## MgSnP2O8 (C2/m, no. 12), As incorporated on the P sublattice (As_P), 1 in 6
HSE06 results
calculated width of the largest electronic gap close to EF: 4.818 eV
calculated E_LUMO − E_HOMO: 4.818 eV

## Ga2Te2BrI (Cm, no. 8), neutral I antisite on the Br site (I_Br), 36-atom cell
BLYP+D3(BJ) results
calculated width of the largest electronic gap close to EF: 0.908 eV
calculated E_LUMO − E_HOMO: 0.908 eV

## Ga4Se3S (Pmn21)
HSE06+D3(BJ) results
calculated width of the largest electronic gap close to EF: 1.962 eV
calculated E_LUMO − E_HOMO: 1.962 eV

## Na3Sr3La3OF17 (P1, no. 1)
r²SCAN+D4 results
calculated width of the largest electronic gap close to EF: 3.948 eV
calculated E_LUMO − E_HOMO: 2.043 eV

## chalcopyrite CdSiAs2 (I-42d)
r²SCANh results
calculated width of the largest electronic gap close to EF: 1.559 eV
calculated E_LUMO − E_HOMO: 1.559 eV
lab value: band gap 1.55 eV (chalcopyrite)

## chalcopyrite AgAlTe2, Ga incorporated on the Al sublattice (Ga_Al), 1 in 8
B3LYP results
calculated width of the largest electronic gap close to EF: 1.997 eV
calculated E_LUMO − E_HOMO: 1.997 eV
lab value: undoped AgAlTe2 (chalcopyrite, I-42d): band gap 2.27 eV (direct)

## MgZrSi2O7 (C2, no. 5)
WC results
calculated width of the largest electronic gap close to EF: 4.494 eV
calculated E_LUMO − E_HOMO: 4.494 eV

## ZrGeO4 (I41/a), W substituting for Zr, 1 in 4
DD-PBE0 results
remark: doubtful: the run may have ended in a false, metastable or unconverged electronic or spin state
calculated width of the largest electronic gap close to EF: 2.642 eV
calculated E_LUMO − E_HOMO: 2.642 eV
net magnetic moment of the simulation cell (spin only): 2 μB
max. atomic spin moment ms: 1.234 μB

## BaAgSb (P-6m2)
SCAN0 results
remark: doubtful
calculated width of the largest electronic gap close to EF: 1.244 eV
calculated E_LUMO − E_HOMO: 1.244 eV

## Fr2MnCl4 (I4/mmm, no. 139), neutral vacant Cl site (Va_Cl) (next to 1 Mn), 28-atom cell
HSE06 results
calculated width of the largest electronic gap close to EF: 3.826 eV
calculated E_LUMO − E_HOMO: 0.519 eV
net magnetic moment of the simulation cell (spin only): 1 μB
max. atomic spin moment ms: 4.606 μB

## ZnWO4 (P2/c)
HSE06 results
calculated width of the largest electronic gap close to EF: 4.386 eV
calculated E_LUMO − E_HOMO: 4.386 eV

## Zr3Pd4Sb4 (I-42m, no. 121), neutral vacant Sb site (Va_Sb) (site 1 of 2), 33-atom cell
HSE06 results
calculated width of the largest electronic gap close to EF: 0.315 eV
calculated E_LUMO − E_HOMO: 0.000 eV
net magnetic moment of the simulation cell (spin only): 1 μB
max. atomic spin moment ms: 0.192 μB

## argyrodite Li6PO5Br, neutral vacant O site (Va_O) (4-fold site), 52-atom cell
AM05 results
calculated width of the largest electronic gap close to EF: 4.592 eV
calculated E_LUMO − E_HOMO: 4.592 eV

## ceria (CeO2) (Fm-3m, no. 225), C incorporated on the O sublattice (C_O), 1 in 32
HSE06 results
calculated width of the largest electronic gap close to EF: 1.221 eV
calculated E_LUMO − E_HOMO: 0.689 eV
net magnetic moment of the simulation cell (spin only): 2 μB
max. atomic spin moment ms: 0.790 μB
lab value: undoped CeO2 (fluorite, Fm-3m): band gap 3.2 eV (single crystal, UV-visible absorption)

## SrClBr (P4/nmm, no. 129), neutral Br self-interstitial (Br_i), 24-atom cell
HSE06 results
calculated width of the largest electronic gap close to EF: 4.968 eV
calculated E_LUMO − E_HOMO: 0.319 eV
net magnetic moment of the simulation cell (spin only): 1 μB
max. atomic spin moment ms: 0.419 μB

## Mg2AlBiO6 (R3, no. 146), neutral vacant Mg site (Va_Mg) (site 2 of 2), 40-atom cell
r²SCAN+rVV10 results
calculated width of the largest electronic gap close to EF: 1.543 eV
calculated E_LUMO − E_HOMO: 0.055 eV

## ordered In0.25Ga0.75P (Amm2, no. 38)
LDA results
calculated width of the largest electronic gap close to EF: 0.879 eV
calculated E_LUMO − E_HOMO: 0.879 eV

## CdZn2O3 (Cc), N substituting for O (site 1 of 3), 1 in 18
DD-RSH-CAM results
calculated width of the largest electronic gap close to EF: 2.390 eV
calculated E_LUMO − E_HOMO: 2.390 eV
net magnetic moment of the simulation cell (spin only): 1 μB
max. atomic spin moment ms: 0.647 μB

## rock-salt BaO (Fm-3m), As substituting for O, 1 in 16
HSE06 results
calculated width of the largest electronic gap close to EF: 1.903 eV
calculated E_LUMO − E_HOMO: 0.000 eV
net magnetic moment of the simulation cell (spin only): 1 μB
max. atomic spin moment ms: 0.351 μB
lab value: undoped BaO (rocksalt, Fm-3m): band gap 4.0 eV

## KBrF4 (I4/mcm, no. 140), Ba incorporated on the K sublattice (Ba_K), 1 in 4
PBEsol+D3(BJ) results
calculated width of the largest electronic gap close to EF: 1.668 eV
calculated E_LUMO − E_HOMO: 0.000 eV

## BaN6 (P21/m, no. 11), As incorporated on the N sublattice (As_N) (site 5 of 6), 1 in 48
HLE16 results
calculated width of the largest electronic gap close to EF: 2.883 eV
calculated E_LUMO − E_HOMO: 2.883 eV

## GeSb2SeTe3 (Cm), Li substituting for Ge (next to 3 Te), 1 in 6
HSE06 results
calculated width of the largest electronic gap close to EF: 0.342 eV
calculated E_LUMO − E_HOMO: 0.000 eV

## GeAs2Te4 (R-3m, no. 166), Ti incorporated on the Ge sublattice (Ti_Ge), 1 in 4
HSE06 results
remark: doubtful: the moment doesn't fit the electron count, so bands are partly filled on this k-mesh
calculated width of the largest electronic gap close to EF: 0.549 eV
calculated E_LUMO − E_HOMO: 0.000 eV
net magnetic moment of the simulation cell (spin only): 1 μB
max. atomic spin moment ms: 0.959 μB

## kesterite Cu2ZnSnSe4 (I-4, no. 82)
M06-HF results
remark: doubtful
calculated width of the largest electronic gap close to EF: 6.150 eV
lab value: band gap 1.0 eV